DFT results

| crystal | symmetry | theory | calculated E_gap [eV] | measured |
|---|---|---|---|---|
| Ga₂MgSiN₄ | I4̄2m | r2SCAN | 3.32 | - |
| Ca3B2N4 | Pm-3m | HSE06 | 3.21 | - |
| delafossite CuYO₂ | R3̄m | HSE06 | 3.93 | CuYO2 (phase not stated): optical gap = 3.5 eV |
| GaCaBaSbO₆ | R3 | HSE06 | 3.19 | - |
| Ni₃Mg₂Si | P4₁32 | r2SCAN | 0.00 | - |
| CsZr4N5 | P-6m2 | r²SCAN+rVV10 | 0.00 | - |
| AlGaGe₂Se₂ | R3m | HSE06 | 1.29 | - |
| VSrBa₂O₄N | P2₁/c | HSE06 | 3.94 | - |
| Si₄₁C₃₉ | Cm | HSE06 | 2.82 | - |
| BaNb2O6 | Fd-3m | HSE06 | 4.55 | BaNb2O6 (C2221): band gap = 3.77 eV (powder, diffuse reflectance) |
| Sb₂Po₃ | R3̄m | HSE06 | 0.00 | - |
| TcTa₆USr₁₆O₂₄N₈ | P1 | HSE06 | 2.45 | - |
| half-Heusler PtScSb | F4̄3m | HSEsol | 0.98 | - |
| Sn₃Lu₄O₁₂ | P1̄ | r2SCAN | 3.16 | - |
| double perovskite strontium magnesium molybdenum oxide | I4/m | HSE06 | 3.54 | band gap = 2.7 eV (powder, diffuse reflectance) |
| Ta₃La₃N₈ | Pc | HSE06 | 0.54 | - |